Cs2SnGeI6 in Fm-3m, no. 225 by r²SCAN+rVV10 → cell volume per atom 43.5 Å³/atom
Ta4Nb3Au2 in C2/m by r²SCAN → cell volume per atom 17.8 Å³/atom
Ag5Zn2F12 in C2/m, no. 12 by r²SCAN → cell volume per atom 14.0 Å³/atom
Pd2CuAu3In3 in P-62m, no. 189 by r²SCAN → cell volume per atom 17.4 Å³/atom
CaCr4(PO4)4 in P1, no. 1 by r²SCAN+U → cell volume per atom 12.3 Å³/atom
Rb4Ba2SnSb4 in Cc, no. 9 by r²SCAN+rVV10 → cell volume per atom 42.9 Å³/atom
brüggenite (Ca(IO3)2·H2O) by r²SCAN → cell volume per atom 13.3 Å³/atom; vs expt.: volume 13.27 Å³/atom (diffraction)
HfTa5C6 in C2/m, no. 12 by r²SCAN → cell volume per atom 11.3 Å³/atom